Simulation summary

ordered In0.5Sc0.5N (space group Pmc2_1), neutral vacancy on the In sublattice, relative to the pure elements, supercell of 32 atoms
functional: PET-OMat-S (machine-learned potential)
formation energy: 6.33 eV

Ti5WGe2Si2 (100) surface (space group Cmmm), 3.5-Å-thick slab
functional: rev-vdW-DF2
density of states within about 0.2 eV of the Fermi level: 1.369 states/eV per atom

YNi3AlB (space group P6/mmm), neutral vacancy on the Ni sublattice, 36-site supercell
functional: DFT-LDA
density of states within about 0.4 eV of the Fermi level: 0.599 states/eV per atom

ScTe2 (space group C2/m), Ti replacing Sc, 1 out of 10
functional: r2SCAN+SOC
remark: doubtful: it includes the strain energy of another functional's geometry
substitution energy: 1.33 eV

SrCa5Zn4Ga2 (space group P3m1)
functional: DFT (r2SCAN)
theoretical band gap: 0.00 eV

CaY8 (110) surface (space group I4/mmm), 7.5-Å-thick slab
functional: DFT (PBEsol)
density of states within about 0.2 eV of the Fermi level: 2.501 states/eV per atom

In3Ga3Se4Te2 (space group Cm), sheet, number of layers: 1
functional: rev-vdW-DF2
theoretical band gap: 1.16 eV

Sb4SSeTe4, neutral vacancy on the Sb sublattice (site 2 of 4) in a sheet, 20-site supercell
functional: revTPSS
remark: doubtful
work function: 5.07 eV

CaMn2Bi2 (space group P21/m), (010) surface, 4.0 Å film
functional: hybrid DFT (HSE06)
remark: not the ground state
density of states within about 0.2 eV of the Fermi level: 0.234 states/eV per atom
spin polarisation near the Fermi level: -57.73 %
largest spin moment on one atom: 4.533 μB

Ni3In4 (space group C2/m)
functional: PBEsol+DMFT
largest lasting moment of a d shell in the paramagnet: 0.061 μB
largest instantaneous moment of a d shell: 0.966 μB
mass enhancement of the quasiparticles: 1.244

TaWS3Se (space group P1), In replacing Ta (next to 6 S), 1 out of 4
functional: r2SCAN+D3(BJ)
remark: doubtful: the cells may differ in a second way, such as a distortion that only some of them made, so their differences needn't come from the stated change
density of states within about 0.4 eV of the Fermi level: 0.385 states/eV per atom

Hg2Mg3STe2Se2 (space group Pm)
functional: r2SCANh
theoretical band gap: 0.66 eV

Si5C (space group P2/m), Sb replacing Si (site 3 of 5), 1 out of 20
functional: DFT (r2SCAN)
substitution energy: 0.95 eV

ordered Cd0.5Zn0.5S (space group Pmm2)
functional: DFT (r2SCAN)
lattice constant a: 3.960 Å
lattice constant b: 12.10 Å
lattice constant c: 5.587 Å

SnI2O6F2 (space group P2_1)
functional: CHGNet 0.3.0+D3(BJ) (machine-learned potential)
volume: 14.8 Å³ per atom
measured: volume = 14.82 Å³/atom (293 K, diffraction)

Mg2Rh5AlB2 (space group P4/mbm)
functional: DFT (r2SCAN)
formation energy: -0.76 eV per atom

KTlAu2Te2 (space group P-3m1)
functional: hybrid DFT (HSE06)
density of states within about 0.4 eV of the Fermi level: 0.046 states/eV per atom

Li8TeSe3O16 (space group P2), neutral Li vacancy (site 2 of 5), 28-atom cell
functional: mTASK
net spin moment of the cell: 1 μB
largest spin moment on one atom: 0.719 μB

Ge5SeS5 (space group P1)
functional: PET-OMat-S (machine-learned potential)
volume: 21.3 Å³ per atom

ZrSnS4 (110) surface (space group Imma), 10.3-Å-thick slab
functional: DFT (r2SCAN)
ionization energy: 6.44 eV

XA-type Fe2CoSi
functional: DFT (r2SCAN)
lattice constant a: 5.566 Å
measured: a = 5.64 Å (polycrystal, 295 K, powder X-ray diffraction)

Mg2Si3O8 (110) surface (space group C2/m), 9.4-Å-thick slab
functional: hybrid DFT (HSE06)
theoretical band gap: 6.07 eV

Rb2ReBr6 (111) surface (space group Fm-3m), 12.1-Å-thick slab
functional: DFT-LDA
remark: not the ground state
ionization energy: 5.39 eV

CrPd4 (110) surface (space group I4/m), 12.9-Å-thick slab
functional: MVS
remark: not the ground state
magnetic moment: 0.71 μB per atom

YSc4N5 (space group I4/m)
functional: MS2
remark: doubtful: it includes the strain energy of another functional's geometry
formation energy: -1.98 eV per atom

Y2AgGe2 (space group P4/mbm)
functional: hybrid DFT (HSE06)
density of states within about 0.4 eV of the Fermi level: 0.347 states/eV per atom

Au4Ag7Sb (space group C2/m), neutral vacancy on the Ag sublattice (site 1 of 4), 36-site supercell
functional: hybrid DFT (HSE06)
density of states within about 0.4 eV of the Fermi level: 0.223 states/eV per atom

ordered W0.5Mo0.5Ge (11-20) surface (space group P-6m2), 9.5-Å-thick slab
functional: hybrid DFT (HSE06)
remark: doubtful: it includes the strain energy of another functional's geometry
surface energy: 2.29 J/m²

NbW3Mo6 (space group P2_1/m)
functional: SevenNet-l3i5 (machine-learned potential)
volume: 16.2 Å³ per atom

Hf4NbC2N3 (space group I4mm), (110) surface, 4.5 Å film
functional: hybrid DFT (HSE06)
theoretical band gap: 0.00 eV

Li8N2Te (space group I41md), As substituting for N, 1 in 8
functional: HSEsol
theoretical widest gap near the Fermi level: 2.843 eV
theoretical gap between filled and empty levels: 2.843 eV

Sc2Se (100) surface (space group Pnma), 3.6-Å-thick slab
functional: hybrid DFT (HSE06)
remark: doubtful
theoretical band gap: 0.25 eV